{"compound": "MgGeN2 (magnesium germanium nitride)", "space_group": "P3m1, #156", "system": "(11-20) surface, 4.9 Å thick layer", "method": "GGA-PBE", "electron affinity [eV]": 4.43}
{"compound": "LuCuNI(11-20) surface", "space_group": "P3m1, #156", "system": "5.6 Å thick layer", "method": "HSEsol", "electron affinity [eV]": 2.51}
{"compound": "ordered Mg0.75Zn0.25O(010) surface", "space_group": "C2/m, #12", "system": "6.0 Å thick layer", "method": "PBE+D3(BJ)", "electron affinity [eV]": 3.42}
{"compound": "Bi2SSeTe", "space_group": "R3m", "system": "sheet, 1 layer", "method": "HSE06@PBE", "remark": "doubtful", "electron affinity [eV]": 4.38}
{"compound": "CdPb3O4", "space_group": "P4mm, #99", "system": "two-dimensional (2D) nanosheet, 1-layer-thick film", "method": "LDA", "electron affinity [eV]": 2.91}
{"compound": "PbFCl-type calcium hydride bromide", "system": "two-dimensional (2D) nanosheet, 3 monolayers", "method": "GGA-PBE", "electron affinity [eV]": 2.83}
{"compound": "SnSi2", "space_group": "I41/amd", "system": "(100) surface, 6.1 Å film, hydrogen-capped", "method": "GGA-PBEsol", "electron affinity [eV]": 3.67}
{"compound": "Bi3SbSeTe5(010) surface", "space_group": "Cm, #8", "system": "8.6 Å thick layer", "method": "GGA-PBEsol", "electron affinity [eV]": 4.17}
{"compound": "BiTeI", "space_group": "P3m1", "system": "sheet, 2 layers", "method": "r2SCAN+D3(BJ)", "remark": "doubtful", "electron affinity [eV]": 3.89}
{"compound": "In2SeS", "space_group": "P-3m1", "system": "sheet, 3 layers", "method": "PBEsol+D3", "remark": "doubtful", "electron affinity [eV]": 4.78}
{"compound": "hexagonal gallium monophosphide(11-20) surface", "system": "5.8 Å thick layer", "measured": "GaP (zincblende, F-43m): electron affinity = 3.65 eV (300 K)", "method": "GGA-PBE", "electron affinity [eV]": 4.52}
{"compound": "wurtzite cadmium monosulfide(11-20) surface", "space_group": "P63mc, #186", "system": "10.3 Å thick layer", "measured": "CdS (P63mc): electron affinity = 4.8 eV (single crystal, photoemission)", "method": "HSE06@PBE", "electron affinity [eV]": 4.05}
{"compound": "cubic indium monophosphide(110) surface", "space_group": "F-43m, #216", "system": "8.3 Å thick layer", "measured": "electron affinity = 4.4 eV ((110) face, derived from the photoelectric threshold)", "method": "GGA-PBE", "electron affinity [eV]": 4.02}
{"compound": "t-hafnium(IV) oxide(100) surface", "system": "7.2 Å thick layer", "measured": "HfO2 (phase not stated): electron affinity = 2.7 eV", "method": "LDA", "electron affinity [eV]": 2.57}
{"compound": "Na2MgCl4(100) surface", "space_group": "Pbam, #55", "system": "10.3 Å thick layer", "method": "GGA-PBEsol", "electron affinity [eV]": 2.83}
{"compound": "Cd2ZnCl6", "space_group": "C2/m", "system": "sheet, 1 layer", "method": "PBE+D3(BJ)", "electron affinity [eV]": 3.86}
{"compound": "GaN (gallium mononitride)", "system": "(10-10)-oriented slab, roughly 14 Å in thickness, outermost Ga sites occupied by Al", "method": "GGA-PBEsol", "electron affinity [eV]": 3.76}
{"compound": "Sc2InGaO6(10-10) surface", "space_group": "P-3m1, #164", "system": "5.8 Å thick layer", "method": "HSE", "electron affinity [eV]": 4.02}
{"compound": "K2Ge2CS", "space_group": "P3m1", "system": "(11-20) surface, 3.5 Å film", "method": "PBE+D3(BJ)", "electron affinity [eV]": 2.60}
{"compound": "hexagonal dilithium peroxide(11-20) surface", "space_group": "P63/mmc, #194", "system": "4.7 Å thick layer", "method": "PW91", "electron affinity [eV]": 2.60}
{"compound": "ordered In0.8Ga0.2As(100) surface", "space_group": "Imm2, #44", "system": "6.5 Å thick layer", "method": "GGA-PBE", "electron affinity [eV]": 4.39}
{"compound": "Al4GeO8", "space_group": "C2/m", "system": "(001) surface, 22.7 Å film", "method": "GGA-PBE", "electron affinity [eV]": 4.58}
{"compound": "GeTe (germanium(II) telluride)", "system": "(11-20)-oriented slab, ~10 Å thick", "method": "LDA", "electron affinity [eV]": 4.35}
{"compound": "diamond-cubic germanium(111) surface", "space_group": "Fd-3m, #227", "system": "9.9-Å-thick slab passivated with hydrogen", "method": "GGA-PBE", "electron affinity [eV]": 3.81}